DFT results

Rb₅ClF₄ (space group No. 12) was studied in r2SCAN+rVV10 shifted to the HSE06 gap, where its static refractive index n(0) equals 1.48, its electronic dielectric constant equals 2.20, its real part of the complex refractive index at 589 nm equals 1.49, its optical anisotropy Δn in the long-wavelength limit equals 0.006, its birefringence value (Δn) at λ = 589 nm equals 0.006 and its V-number equals 73.
rubidium erbium fluoride (Rb₃ErF₆) (space group No. 225) was studied in r2SCAN shifted to the HSE06 gap (remark: 4f levels left out), where its static refractive index n(0) equals 1.41, its electronic dielectric constant equals 1.98, its real part of the complex refractive index at 589 nm equals 1.41, its V-number equals 94, its lowest photon energy with direct absorption coefficient α_dir ≥ 1 μm⁻¹ equals 7.92 eV and its calculated blueshift of the absorption onset from the bandgap equals 0.05 eV.
Within r2SCAN+U shifted to the HSE06 gap, zinc nickel oxide (Zn₂Ni₃O₈) (space group No. 186) is found to have a static refractive index n(0) of 2.88, an electronic dielectric constant of 8.32, a real part of the complex refractive index at 589 nm of 3.60, an optical anisotropy Δn in the long-wavelength limit of 0.214, a birefringence value (Δn) at λ = 589 nm of 0.395 and a lowest photon energy with direct absorption coefficient α_dir ≥ 1 μm⁻¹ of 2.10 eV.
Within r2SCAN shifted to the HSE06 gap + SOC, cesium thallium iridium bromide (Cs₂TlIrBr₆) (space group No. 225) is found to have a static refractive index n(0) of 2.14, an electronic dielectric constant of 4.58, a real part of the complex refractive index at 589 nm of 2.30, a lowest photon energy with direct absorption coefficient α_dir ≥ 1 μm⁻¹ of 2.59 eV, a calculated blueshift of the absorption onset from the bandgap of 0.24 eV and a lowest photon energy with direct absorption coefficient α_dir ≥ 10 μm⁻¹ of 3.14 eV.
PbCo2(AsO4)2 (space group R-3) was studied in r2SCAN+U shifted to the HSE06 gap, where its static refractive index n(0) equals 2.02, its electronic dielectric constant equals 4.07, its real part of the complex refractive index at 589 nm equals 2.07, its optical anisotropy Δn in the long-wavelength limit equals 0.029, its birefringence value (Δn) at λ = 589 nm equals 0.034 and its V-number equals 28.
Y₇O₆F₉ (space group No. 5) was studied in r2SCAN shifted to the HSE06 gap, where its static refractive index n(0) equals 1.73, its electronic dielectric constant equals 3.00, its real part of the complex refractive index at 589 nm equals 1.75, its optical anisotropy Δn in the long-wavelength limit equals 0.039, its birefringence value (Δn) at λ = 589 nm equals 0.042 and its V-number equals 61.
Within r2SCAN shifted to the HSE06 gap, barium samarium osmium oxide (Ba₂SmOsO₆) (space group No. 225) (remark: 4f levels left out) is found to have a static refractive index n(0) of 2.21, an electronic dielectric constant of 4.90, a real part of the complex refractive index at 589 nm of 2.37, a lowest photon energy with direct absorption coefficient α_dir ≥ 1 μm⁻¹ of 2.79 eV, a calculated blueshift of the absorption onset from the bandgap of 0.91 eV and a lowest photon energy with direct absorption coefficient α_dir ≥ 10 μm⁻¹ of 2.89 eV.
Within r2SCAN shifted to the HSE06 gap, α-TeO₂ is found to have a static refractive index n(0) of 2.20, an electronic dielectric constant of 4.86, a real part of the complex refractive index at 589 nm of 2.29, an optical anisotropy Δn in the long-wavelength limit of 0.116, a birefringence value (Δn) at λ = 589 nm of 0.126 and a V-number of 20. In experiments on it, the refractive index is 2.35, the electronic permittivity is 5.38 (alpha, tetragonal paratellurite, single crystal, along c, 300 K, FT-IR reflectance) and the size of the birefringence is 0.16 (paratellurite, single crystal, at 589 nm).
C₁₅H₁₃ClNO₂PSe (space group No. 2) was studied in r2SCAN+rVV10 shifted to the HSE06 gap, where its static refractive index n(0) equals 1.82, its electronic dielectric constant equals 3.31, its real part of the complex refractive index at 589 nm equals 1.87, its optical anisotropy Δn in the long-wavelength limit equals 0.133, its birefringence value (Δn) at λ = 589 nm equals 0.149 and its V-number equals 20.
Within r2SCAN+rVV10 shifted to the HSE06 gap, K3TlS3 (space group C2/m) is found to have a static refractive index n(0) of 2.01, an electronic dielectric constant of 4.04, a real part of the complex refractive index at 589 nm of 2.13, an optical anisotropy Δn in the long-wavelength limit of 0.144, a birefringence value (Δn) at λ = 589 nm of 0.192 and a V-number of 9.1.
Within r2SCAN+U shifted to the HSE06 gap, RaCo₂(AsO₄)₂ (space group No. 148) is found to have a static refractive index n(0) of 1.84, an electronic dielectric constant of 3.40, a real part of the complex refractive index at 589 nm of 1.87, an optical anisotropy Δn in the long-wavelength limit of 0.023, a birefringence value (Δn) at λ = 589 nm of 0.026 and a V-number of 39.
FrCuAu2S2 (space group C2/m) was studied in r2SCAN+rVV10 shifted to the HSE06 gap, where its static refractive index n(0) equals 2.35, its electronic dielectric constant equals 5.51, its real part of the complex refractive index at 589 nm equals 2.53, its optical anisotropy Δn in the long-wavelength limit equals 0.309, its birefringence value (Δn) at λ = 589 nm equals 0.437 and its lowest photon energy with direct absorption coefficient α_dir ≥ 1 μm⁻¹ equals 2.71 eV.
Within r2SCAN shifted to the HSE06 gap, LiBePO₄ (space group No. 146) is found to have a static refractive index n(0) of 1.57, an electronic dielectric constant of 2.48, a real part of the complex refractive index at 589 nm of 1.58, an optical anisotropy Δn in the long-wavelength limit of 0.006, a birefringence value (Δn) at λ = 589 nm of 0.006 and a V-number of 97.
Within r2SCAN shifted to the HSE06 gap, francium copper scandium fluoride (FrCuScF₆) (space group No. 74) is found to have a static refractive index n(0) of 1.49, an electronic dielectric constant of 2.21, a real part of the complex refractive index at 589 nm of 1.50, an optical anisotropy Δn in the long-wavelength limit of 0.056, a birefringence value (Δn) at λ = 589 nm of 0.061 and a V-number of 79.
Rb2KWS4 (space group I-4) was studied in r2SCAN+rVV10 shifted to the HSE06 gap, where its static refractive index n(0) equals 2.07, its electronic dielectric constant equals 4.28, its real part of the complex refractive index at 589 nm equals 1.94, its optical anisotropy Δn in the long-wavelength limit equals 0.010, its birefringence value (Δn) at λ = 589 nm equals 0.229 and its lowest photon energy with direct absorption coefficient α_dir ≥ 1 μm⁻¹ equals 1.74 eV.
Within r2SCAN shifted to the HSE06 gap, Rb₂In₂(Te₄O₁₀)(TeO₃)₂ (space group No. 2) is found to have a static refractive index n(0) of 1.91, an electronic dielectric constant of 3.64, a real part of the complex refractive index at 589 nm of 1.96, an optical anisotropy Δn in the long-wavelength limit of 0.134, a birefringence value (Δn) at λ = 589 nm of 0.148 and a V-number of 26.